Computed values

| formula | space group | case | method | calculated min. direct gap [eV] | lab value |
|---|---|---|---|---|---|
| wurtzite magnesium telluride | - | biaxially strained by +3% in the (0001) plane | MVS | 3.558 | unstrained MgTe (β, wurtzite, P63mc): band gap = 3.49 eV (direct) |
| Ag2ZnSnS4 | I-42m | - | HSE06 | 1.398 | - |
| Pb7S3Se4 | R3m, #160 | - | PBEsol0 | 1.091 | - |
| BiF4Fr2H2K | I4/mmm, #139 | - | r2SCANh | 3.485 | - |
| MgZn3Te4 | P-4m2 | - | PBEsol0 | 2.907 | MgZn3Te4 (alloy, F-43m): band gap = 2.4 eV (UV-vis-NIR transmittance) |
| GaPSSe3 | P1, #1 | fixed AlPSSe3 cell | LDA | 1.838 | - |
| Ca2LaNbO6 | I4/m, #87 | - | MN12-SX | 4.898 | - |
| rhombohedral tungsten disulfide | - | -1.2% strain applied along the [1-100] axis | rev-vdW-DF2 | 1.951 | unstrained WS2 (3R, R3m): smallest direct gap = 2.06 eV (77 K, A exciton transition energy, exciton binding not added) |
| Mg2Hg4Se5S | Cm | - | AM05 | 0.320 | - |
| CaMgPH | P4/nmm | - | HSE06 | 2.213 | - |
| RbTaF6 | Fm-3m | - | B3PW91 | 8.861 | - |
| zircon-type lutetium phosphate | I41/amd, #141 | under an applied pressure of 16 GPa | LAK | 7.697 | LuPO4 (I41/amd) at ambient pressure: band gap = 8.27 eV (approximate) |
| magnesium sesquicarbide | C2/m, #12 | +3% equibiaxial strain in (100), other strain components zero | LDA | 2.101 | - |
| ordered Ga0.75Al0.25N | P-43m, #215 | -0.8% strain applied along the [001] axis | PBEsol | 2.280 | Ga0.75Al0.25N (alloy, P63mc): band gap = 3.95 eV (film, 106 nm, 300 K, spectroscopic ellipsometry) |
| magnesium tin nitride | I-42d, #122 | - | GLLB-SC | 2.448 | MgSnN2 (alloy, Fm-3m): band gap = 2.3 eV |
| ordered Mg0.25Hg0.75S0.75Se0.25 | R3m, #160 | - | HSE06 | 0.506 | - |